AM05 gives cubic MnV2O4 a bulk modulus of 169 GPa.

Experimentally, TiOCl (Pmmn) has a bulk modulus of 31 GPa (orthorhombic layered oxyhalide, ambient-pressure phase, 300 K, synchrotron x-ray powder diffraction). r2SCAN0, Reuss's bound, as under hydrostatic pressure gives TiOCl (Pmmn) a bulk modulus of 13 GPa.

Measurements on Ti2GaN (P63/mmc) find a bulk modulus of 189 GPa (hexagonal, fit to compression data up to about 50 GPa). BEEF-vdW gives Ti2GaN (P63/mmc) a bulk modulus of 155 GPa.

In the lab, Ca4Al6WO16 (sodalite type) shows a bulk modulus of 59 GPa. SCAN predicts that Ca4Al6WO16 (I-43m) has a bulk modulus of 93 GPa.

Experimentally, IrAs3 (Im-3) has a bulk modulus of 150 GPa (skutterudite). PET-OMat, Reuss's bound at 300 K, on a structure that the potential relaxed and DFT didn't predicts that skutterudite IrAs3 has a bulk modulus of 117 GPa.

As measured, CdS (P63mc) has a bulk modulus of 62 GPa. PBE0 predicts that wurtzite CdS (P63mc) has a bulk modulus of 60 GPa.

In the lab, MnWO4 (P2/c) shows a bulk modulus of 131 GPa (single crystal, high-pressure single-crystal diffraction of Macavei and Schulz). optB88-vdW, under hydrostatic pressure gives MnWO4 (P2/c) a bulk modulus of 129 GPa.

Experimentally, PbS (Fm-3m) has a bulk modulus of 52.8 GPa. vdW-DF3-opt2 predicts that galena (PbS) (Fm-3m) has a bulk modulus of 58 GPa.

In the lab, ZnGa2O4 (Fd-3m) shows a bulk modulus of 233 GPa (spinel). DFT-PBE predicts that ZnGa2O4 spinel has a bulk modulus of 169 GPa.

Measurements on BaClF (P4/nmm) find a bulk modulus of 62 GPa. HSEsol predicts that matlockite-type BaClF has a bulk modulus of 49 GPa.

optB88-vdW predicts that KPb2Cl5 (P21/c) (remark: it relaxed far from the starting structure) has a bulk modulus of 28 GPa.

Experiment gives Pb5Ge3O11 (P3) a bulk modulus of 39.51 GPa (trigonal, single crystal, 298 K, Hill average of single-crystal constants, adiabatic, ultrasonic pulse). optB88-vdW gives Pb5Ge3O11 (P3) a bulk modulus of 40 GPa.

vdW-DF-cx predicts that Bi4Ge3O12 (I-43d) has a bulk modulus of 58 GPa.

In the lab, LiCoO2 (R-3m) shows a bulk modulus of 149.2 GPa. PBE+U predicts that layered LiCoO2 (R-3m) has a bulk modulus of 147 GPa.

When ZrB12 (Fm-3m) is measured, the bulk modulus is 234 GPa (from elastic constants measured at low temperature). DFT-PBE gives ZrB12 (Fm-3m) a bulk modulus of 234 GPa.

In experiments on SrO (Fm-3m), the bulk modulus is 84.4 GPa (240 K, from single-crystal elastic constants). r2SCAN+D3 predicts that NaCl-type SrO has a bulk modulus of 97 GPa.